Computed values

| crystal | symmetry | system | functional | remark | result | experiment |
|---|---|---|---|---|---|---|
| AlSiGeNbO8 | I-4m2 | - | LDA | without LO-TO splitting | highest Γ-point phonon frequency 1020 cm-1 | - |
| monoclinic FeTaO4 | P2/c | - | PET-OMat-S (machine-learned potential) | - | volume per atom 11 A^3/atom | - |
| orthorhombic MoWO5 | Cmcm | - | GGA-PBE | - | N(E) within ~0.4 eV of EF 0.379 states/eV per atom | - |
| trigonal ordered Cd0.5Hg0.5S | P3m1 | (10-10) biaxial strain, ε = -3.6% | Stillinger-Weber (force field) | - | lowest Γ-point phonon frequency excluding acoustic modes (imaginary reported as negative) 74.00 cm-1 | - |
| cubic SrTiO3 | - | under uniaxial strain of +1% in the [110] direction | rigid-ion Morse (force field) | - | strain energy per atom 0.936 meV/atom; uniaxial stress (tension positive) 2.469 GPa | - |
| hexagonal Gd2O3 | P-3m1 | -4.5% uniaxial strain along [1-100], other dimensions held | rigid-ion Morse (force field) | without LO-TO splitting | highest Γ-point phonon frequency 526 cm-1 | unstrained Gd2O3 (Ia-3): highest zone-centre phonon 569 cm⁻¹ (powder, Raman) |
| monoclinic Li2HfO3 | C2/m | - | HSE | - | computed energy band gap 6.3 eV | - |
| trigonal K2PtC2 | P-3m1 | (0001) biaxial strain, ε = -2% | GGA-PBE | - | strain energy per atom 5.118 meV/atom; mean biaxial stress (tension positive) -1.221 GPa | - |
| tetragonal InGa2N3 | I-4m2 | uniaxial ε_[001] = +2%, ε⊥ = 0 | PET-OMat-S (machine-learned potential) | - | strain energy per atom 3.553 meV/atom; uniaxial stress (tension positive) 4.300 GPa | - |
| trigonal ordered Mg0.25Hg0.25Zn0.5S | P3m1 | P3m1 atomic arrangement with 10% mixed pairs | r²SCAN | - | ΔHf -0.9 eV per atom | - |
| tetragonal ordered PbS0.2Te0.8 | I4/mmm | - | vdW-DF-C09 | - | ΔHf -0.5 eV per atom | - |
| rhombohedral Ga3Al4NAs6 | R3m | - | r²SCAN | - | lattice parameter a 3.898 Å; cell parameter along the c axis 66.98 Å; calculated density 4.412 g/cm³; mean nearest-neighbour distance 2.340 Å | - |
| hexagonal BiTaTe4 | P-6m2 | - | LAK | - | N(E) within ~0.2 eV of EF 0.799 states/eV per atom | - |
| In2NP | P3m1 | - | RPBE | - | ΔHf 0.1 eV per atom | - |
| monoclinic RhSi | P2_1/c | (100) biaxial strain, ε = -1% | GGA-PBE | doubtful | N(E) within ~0.2 eV of EF 0.083 states/eV per atom | - |
| 2H-WSe2 | P6_3/mmc | (0001) biaxial strain, ε = +2% | PBE+D3(BJ) | without LO-TO splitting | highest Γ-point phonon frequency 301 cm-1 | unstrained WSe2 (P63/mmc): highest zone-centre phonon 310 cm⁻¹ (resonant Raman scattering) |
| GaAlO3 | R-3 | - | LDA | - | volume per atom 9 A^3/atom | - |
| cubic Ag2Se | Fm-3m | - | PET-OMAD-S (machine-learned potential) | - | volume per atom 21 A^3/atom | Ag2Se (P212121): volume 19.80 Å³/atom (diffraction) |
| tetragonal K2SnBr6 | - | - | MACE-MPA-0 (machine-learned potential) | - | ΔHf -1.4 eV per atom | K2SnBr6 (phase not stated): formation enthalpy -1218 kJ/mol (298 K) |
| monoclinic ordered In0.125Ga0.875P0.625As0.375 | Cm | under uniaxial strain of +2% in the [010] direction | GGA-PBE | - | hole effective mass (harmonic mean over directions) 0.127 m0; strain energy per atom 2.960 meV/atom; uniaxial stress (tension positive) 2.150 GPa | - |
| double perovskite Ba2ScNbO6 | Fm-3m | - | SevenNet-0+D3(BJ) (machine-learned potential) | - | ΔHf -3.2 eV per atom | - |
| monoclinic SnWTe4 | P2/m | - | PET-OMAD-S (machine-learned potential) | - | polycrystalline shear modulus in the Voigt-Reuss-Hill approximation 21.37 GPa; Young's modulus (Voigt–Reuss–Hill average) 54.18 GPa; Poisson's ratio (Voigt–Reuss–Hill average) 0.268; speed of sound (longitudinal, polycrystalline) 2.897 km/s; transverse sound velocity vt of the polycrystalline aggregate 1.632 km/s; Debye temperature from elastic constants 177.9 K | - |
| Ge4SSe2Te | Pm | -1% biaxial strain in the (001) plane | rev-vdW-DF2 | - | computed direct band gap 0.644 eV | - |
| ZrSnS4 | - | 2D form | GGA-PBE | - | computed energy band gap 0.3 eV | - |